DFT results

| Compound | Space group | System | experiment | Theory | Remark | Result |
|---|---|---|---|---|---|---|
| I32In8Sr3Zn | P1 | - | - | optB86b-vdW | - | E_f -0.70 eV/atom |
| Ag2BeS4Sn | I-4 | - | - | DD-r²SCANH with spin-orbit coupling | - | offset of the lowest direct gap above the band gap computed with DD-r²SCANH 0.00 eV |
| C3Nb3Sc | Pm-3m | - | - | DFT-r2SCAN | - | atomic volume 12.8 Å³/atom |
| Hf3Hg3Os4Zr3 | R3m | - | - | DFT-r2SCAN | - | density ρ 14.62 g/cc; E_hull (compound itself excluded from the hull) 219 meV per atom; E_coh 5.70 eV/atom; density of states at the Fermi level 0.62 per eV per atom |
| MgN8Zr6 | Fm-3m | - | - | DFT-PBEsol | - | shear elastic modulus 170 GPa; Young's modulus 413 GPa |
| Ge2NTi2 | P63/mmc | neutral missing Ge atom, germanium-rich environment | - | DFT-PBEsol | - | defect formation energy 0.86 eV |
| Ca3Pd4Pb13 | P42/mmc | - | - | DFT-r2SCAN | - | density ρ 9.96 g/cc; E_hull (compound itself excluded from the hull) 67 meV per atom; E_coh 3.27 eV/atom; density of states at the Fermi level 0.39 per eV per atom |
| AuLa5Te4 (310) surface | I4/m | - | - | r²SCAN+rVV10 | - | surface energy σ 0.67 J m-2 |
| Mg5O4F2 | P-3m1 | - | - | DFT-r2SCAN | - | E_f -3.17 eV/atom |
| Cu2Pt | Pmmm | - | - | DFT-r2SCAN | - | net magnetic moment μ 0.00 μB/atom |
| BiI2Li4SbSr2 | R3m | - | - | HSE06+D3 | - | calculated band-gap energy 1.56 eV |
| Au3Cd5 | I4/mcm | - | volume 19.25 Å³/atom (diffraction) | DFT-r2SCAN | - | atomic volume 19.8 Å³/atom |
| Cs2Te2Zn | Pccm | - | - | r²SCAN+rVV10 | - | density ρ 4.66 g/cc; E_hull (compound itself excluded from the hull) 10 meV per atom; E_coh 2.72 eV/atom |
| caesium chromate | Pnma | - | formation enthalpy -1429 kJ/mol (orthorhombic) | r²SCANh | - | E_f -2.07 eV/atom |
| cerium gallate | Pnma | - | - | r²SCAN+U | - | calculated smallest valence-to-conduction band separation at the same k-point 1.81 eV |
| Mo3Te8W3 | R3 | - | - | DFT-r2SCAN | - | density ρ 8.31 g/cc; E_hull (compound itself excluded from the hull) 32 meV per atom; E_coh 4.40 eV/atom; density of states at the Fermi level 0.28 per eV per atom |
| Ca2GaO5Sc (100) surface | Pnma | - | - | DFT-r2SCAN | - | surface energy σ 1.37 J m-2 |
| potassium molybdate(VI) | Fd-3m | - | - | DD-r²SCANH with spin-orbit coupling | - | offset of the lowest direct gap above the band gap computed with DD-r²SCANH 0.04 eV |
| GeIr2O6 | P42/mnm | - | - | DFT-r2SCAN | without spin-orbit coupling | calculated band-gap energy 0.08 eV |
| lithium nickel vanadate | P4122 | - | - | DFT-HSE06 | - | calculated band-gap energy 3.96 eV |
| NiSiTe | P213 | (100) surface | - | DFT-r2SCAN | on (100), next to Ni and Si | energy of dissociatively adsorbed H2 with adjacent fragments, using the r²SCAN functional 0.33 eV |
| Ag7MnTiV7O8F32 | P1 | - | - | DFT-r2SCAN | the magnetic order is undecided | net magnetic moment μ 0.09 μB/atom |
| MoPbTa2 | P4/nmm | - | - | DFT-r2SCAN | - | E_f 0.05 eV/atom |
| GdGe15RhRu15 (01-12) surface | R3 | - | - | DFT-r2SCAN | - | surface energy σ 1.64 J m-2 |
| AlBe2CuO4 | R-3m | - | - | r²SCAN+U | - | net magnetic moment μ 0.00 μB/atom |
| Al30GeMnO48 | P1 | - | - | PBE0 | - | calculated band-gap energy 5.21 eV |
| O6Sn5 | P21/c | - | - | DFT-r2SCAN | - | E_f -1.50 eV/atom |
| silver tetraiodobismuthate | P2/c | - | - | r²SCAN+D4 | - | energy barrier for interlayer sliding 1.00 meV/Å^2 |
| Ba4HO13Ti6 | I4/mmm | - | - | DFT-r2SCAN | - | K_0 150 GPa |
| ThCo2Be3Al6 | P6/mmm | (10-10) surface, no spin | - | DFT-r2SCAN | - | vacuum work function 3.47 eV |
| CuIrTe4 | P21/c | - | - | r²SCAN+rVV10 | - | shear elastic modulus 49 GPa; Young's modulus 123 GPa |
| N8Sc5Ta2 (111) surface | C2/m | - | - | DFT-r2SCAN | - | surface energy σ 1.61 J m-2 |